Computed values

Q: What does r2SCAN-L give for TiCu2Al [P63/mmc]?
A: The volume is 14 Å³ per atom.
Experiment gives TiCu2Al (Fm-3m) a volume of 13.66 Å³/atom (diffraction).

Q: What does DFT-PBEsol give for Cd3ZnS4 [#215] (remark: doubtful)?
A: The static permittivity is 10.

Q: What does DFT-r2SCAN give for MnCo2Ge [Fm-3m]?
A: The density of states within about 0.2 eV of the Fermi level is 0.324 states/eV per atom, the mean Fermi velocity is 5.299 10⁵ m/s, the spin polarisation near the Fermi level is 78.74 %, the largest spin moment on one atom is 3.243 μB and the orbital moment of the most magnetic element is 0.012 μB.
In experiments on it, the ordered moment is 3.25 μB (for Mn, XMCD).

Task: estimate the DFT-PBEsol result for Sr2AgHgBi2 [P3m1] (-1.5% biaxial strain in the (0001) plane).
Answer: density of states within about 0.4 eV of the Fermi level 0.285 states/eV per atom, energy relative to the unstrained cell 3.444 meV/atom and mean in-plane stress, positive in tension -1.321 GPa

Task: estimate the DFT-PBEsol result for AuAsS4 [#15].
Answer: volume 23 Å³ per atom

Q: What does HSE06+D3 give for InGaAl4Se6 [Cm]?
A: The lattice constant a is 17.50 Å, the lattice constant b is 3.770 Å, the lattice constant c is 9.973 Å, the density is 4.020 g/cm³, the mean distance to the nearest neighbour is 2.449 Å and the β of the conventional cell is 105.8 °.

Q: What does MEAM (force field) give for Co2FeNi3 [#123]?
A: The shear modulus (Hill average) is 87.39 GPa, the Young's modulus (Hill average) is 228.2 GPa, the elastic constant C11 is 341.5 GPa, the elastic constant C12 is 95.80 GPa, the elastic constant C13 is 144.0 GPa and the elastic constant C33 is 312.4 GPa.

Q: What does DFT-PBEsol give for MnCo3 [#194]?
A: The density of states within about 0.2 eV of the Fermi level is 1.596 states/eV per atom and the largest spin moment on one atom is 0.552 μB.
When Co0.75Mn0.25 (alloy, Fm-3m) is measured, the ordered moment is 0.6 μB (for Co, average moment).